Experimentally, HfTe5 (Cmcm) has a thermal conductivity of 0.41 W/(m K) (single crystal, along b, 295 K, time-domain thermoreflectance).
Task: estimate the r2SCAN+rVV10 result for hafnium pentatelluride (space group Cmcm) (temperature: 300) (remark: without scattering by electrons).
Answer: largest principal value of the lattice thermal conductivity tensor at 300 K from r²SCAN with van der Waals interactions 4.1 W/(m K), r2SCAN-BTE orientationally averaged lattice thermal conductivity at 300 K in the isotopically pure limit 2.27 W/(m K), r2SCAN-BTE κl ∥ a at 300 K 4.09 W/(m K), κ_lat,b (300 K, BTE, r2SCAN) 0.71 W/(m K) and lattice thermal conductivity along [001] at 300 K obtained by solving the BTE with r2SCAN force constants 1.92 W/(m K)

Task: estimate the r2SCAN+rVV10 result for WSiP3 (space group P3m1) (temperature: 300).
Answer: largest principal value of the lattice thermal conductivity tensor at 300 K from r²SCAN with van der Waals interactions 87.7 W/(m K), r2SCAN-BTE orientationally averaged lattice thermal conductivity at 300 K in the isotopically pure limit 61.80 W/(m K), 4ph scattering rate Γ_4ph normalised by the total rate for heat-carrying modes at 300 K (BTE with r2SCAN force constants) 5.0 %, MFP below which phonons contribute 50% of κ_lat at 300 K (r²SCAN, BTE) 164.4 nm, r2SCAN-BTE κl ∥ a at 300 K 87.67 W/(m K) and κ_lat,b (300 K, BTE, r2SCAN) 87.67 W/(m K)

Q: What does r2SCAN+rVV10 give for diphosphorus trisulfide (space group P2/c) (temperature: 300)?
A: The largest principal value of the lattice thermal conductivity tensor at 300 K from r²SCAN with van der Waals interactions is 8.1 W/(m K), the r2SCAN-BTE orientationally averaged lattice thermal conductivity at 300 K in the isotopically pure limit is 4.15 W/(m K), the 4ph scattering rate Γ_4ph normalised by the total rate for heat-carrying modes at 300 K (BTE with r2SCAN force constants) is 7.0 %, the MFP below which phonons contribute 50% of κ_lat at 300 K (r²SCAN, BTE) is 14.5 nm, the r2SCAN-BTE κl ∥ a at 300 K is 8.15 W/(m K) and the κ_lat,b (300 K, BTE, r2SCAN) is 3.56 W/(m K).